Simulation summary

We ran HSE on Gd7ScW12O48 (R3, no. 146) (remark: the magnetic order is undecided) and found that its magnetic moment is 0.10 μB/atom.

We ran r2SCAN+rVV10 on Ag2CdSiTe2Se2 (C2, no. 5) and found that its shear modulus is 14 GPa and its Young's modulus is 37 GPa.

When Nb3V3O8 (P-1, no. 2) is calculated with r2SCAN+U, the volume is 11.2 Å³/atom.

We ran r²SCAN on NiPd3O8 (R-3m, no. 166) and found that its shear modulus is 53 GPa and its Young's modulus is 135 GPa.

When CuGaAl4Se8 (P-42m, no. 111) is calculated with r²SCAN, the magnetic moment is 0.00 μB/atom.

When Cs7NaPb8 (Pa-3, no. 205) (temperature: 300) is calculated with Boltzmann equation in r2SCAN+rVV10, the mean lattice thermal conductivity in r2SCAN with dispersion forces at 300 K is 0.14 W/(m K), the lattice thermal conductivity in its worst direction at 300 K by the Boltzmann equation in r2SCAN is 0.14 W/(m K), the ratio of the best direction's lattice thermal conductivity to the worst's at 300 K by the Boltzmann equation in r2SCAN is 1.00, the mean width of the phonons, as a share of their frequency, at 300 K by the Boltzmann equation in r2SCAN is 5.88 % and the share of the lattice thermal conductivity that is tunnelling between modes at 300 K by the Boltzmann equation in r2SCAN is 45.40 %.

We ran HSE on NaAgPa2N4 (P-3m1) and found that its calculated band gap is 3.08 eV.

We ran r²SCAN on a Pb2ThZrO6(001) slab (Pmma, no. 51) and found that its surface energy is 0.06 J/m2.

We ran r2SCAN, with independent particles on PbSc2Te3Se (Pnma) (gap: own, wavelength: 365, period: 100, width: 30, height: 150) and found that its film's refractive index n at 365 nm is 3.11 and its film's extinction coefficient k at 365 nm is 2.41.

We ran HSE06 with spin-orbit coupling where it matters, averaged at 300 K, over all directions on ZnAlAsSe (R3m, no. 160) and found that its mean hole mass in HSE06 is 0.50 mₑ.

When ScIr(BO3)2 (R-3, no. 148) is calculated with r²SCAN, the density is 6.11 g/cm³, the energy above competing phases is 74 meV/atom and the cohesive energy is 6.48 eV/atom.

We ran r²SCAN on a CaY2S4(310) slab (Fd-3m, no. 227) and found that its surface energy is 0.74 J/m2.

When a CaRh2P2(103) slab (I4/mmm, no. 139) is calculated with r²SCAN, the surface energy is 0.83 J/m2.

We ran r2SCAN+rVV10 on the (01-13) surface of TiNb2 (P-3m1) and found that its work function is 4.27 eV.

We ran r²SCAN on Li5Pd4Pt (P-6m2, no. 187) and found that its shear modulus is 39 GPa and its Young's modulus is 104 GPa.

We ran r2SCAN+U on Zn2BeFeSi2O8 (R3, no. 146) and found that its bulk modulus is 134 GPa.

When the (201) surface of GeSiB5 (Cm) is calculated with r2SCAN+rVV10 (remark: may be polar), the surface energy is 2.42 J/m2.

We ran r²SCAN on Y2CF2 (P-3m1, no. 164) and found that its formation energy is -2.70 eV/atom.

When PbZr4S7 (R-3m, no. 166) is calculated with r2SCAN+rVV10, the volume is 22.7 Å³/atom.

When a LaBiTe3(0001) slab (R3m, no. 160) is calculated with r2SCAN+rVV10, the surface energy is 0.16 J/m2.

We ran r²SCAN on Dy2Au2In (P4/mbm, no. 127) and found that its shear modulus is 36 GPa and its Young's modulus is 95 GPa.

We ran r²SCAN on BaTa8O12 (R-3, no. 148) and found that its density is 11.16 g/cm³, its energy above competing phases is 146 meV/atom, its cohesive energy is 7.29 eV/atom and its states at Fermi level is 0.32 per eV per atom.

When CaCd2Sb2 (P-3m1, no. 164) is calculated with r2SCAN+rVV10, the volume is 28.4 Å³/atom. As measured, CaCd2Sb2 (P-3m1) has a volume of 28.44 Å³/atom (diffraction).

We ran r²SCAN on Bi2GeO5 (Cmc21, no. 36) and found that its density is 8.09 g/cm³, its energy above competing phases is 9 meV/atom and its cohesive energy is 4.36 eV/atom.

We ran r²SCAN on the (010) surface of SnGe7B24 (Cm) and found that its surface energy is 1.69 J/m2.

When Ba(IO3)2 (Cc) is calculated with r2SCAN+rVV10, the bulk modulus is 35 GPa.

We ran r²SCAN on Cd2TaN3 (Cmc21, no. 36) and found that its formation energy is -0.44 eV/atom.

When BaIr2B2 (I4/mmm, no. 139) is calculated with r²SCAN, the shear modulus is 67 GPa and the Young's modulus is 167 GPa.

When a monoclinic zinc diarsenide(120) slab is calculated with r²SCAN (remark: perhaps lowered by a distortion), the surface energy is 0.57 J/m2.

When diarsenic trisulfide (P-3m1, no. 164) (temperature: 600, bands: hse06, doping: 21) is calculated with r2SCAN's bands fitted to HSE06's (with spin-orbit coupling), the band gap of the bands used, in HSE06 with spin-orbit coupling, negative for an overlap is 1.28 eV.

We ran r²SCAN on a Mg2Ga4Al(301) slab (I4/mmm, no. 139) (remark: perhaps lowered by a distortion) and found that its surface energy is 0.82 J/m2.

We ran r²SCAN on erbium monosilicide (Pnma, no. 62) and found that its density is 7.79 g/cm³, its energy above competing phases is -69 meV/atom and its states at Fermi level is 0.42 per eV per atom. As measured, it has a density of 7.874 g/cm³ (FeB type, X-ray).